Calculated properties

According to HSE06@PBE, a nanosheet of SnCdS2 (at the lattice parameters of SnCdSe2) has a calculated bandgap energy of 2.20 eV.

According to PBEsol, Ti3Ag in Pm-3m (+2% biaxial strain in the (001) plane, other dimensions held) (remark: doubtful: differences from other cells or methods may come from unequal k-meshes, smearings or other settings) has a maximum spin magnetic moment on a single atom of 0.001 μ_B.

At the PBE level, AlH3 in R-3c (remark: doubtful) shows a volume per atom of 8.6 Å³/atom. Measurements on AlH3 (Pnnm) find a volume of 9.52 Å³/atom (293 K, diffraction).

At the rev-vdW-DF2 level, SnSb2S2Te2 in R3m (biaxially strained by -2.4% in the (0001) plane) shows an out-of-plane strain normal to (0001) of 2.708 %.

According to PBEsol, MnCo2 in Fd-3m has a frequency of the lowest Γ-point optical mode (negative values denote imaginary frequencies) of 146.6 cm⁻¹.

According to PBEsol, AlZrCN in P4/mmm has a frequency of the lowest Γ-point optical mode (negative values denote imaginary frequencies) of 95.86 cm⁻¹.

According to PBE, vanadium dioxide in Pmc2_1 (biaxially strained by +1.5% in the (001) plane) (remark: not the ground state) has a net spin moment of 0.00 μB per atom.

At the PBEsol level, ordered Ga0.5Al0.5As0.5Sb0.5 in R3m shows a calculated bandgap energy of 0.41 eV.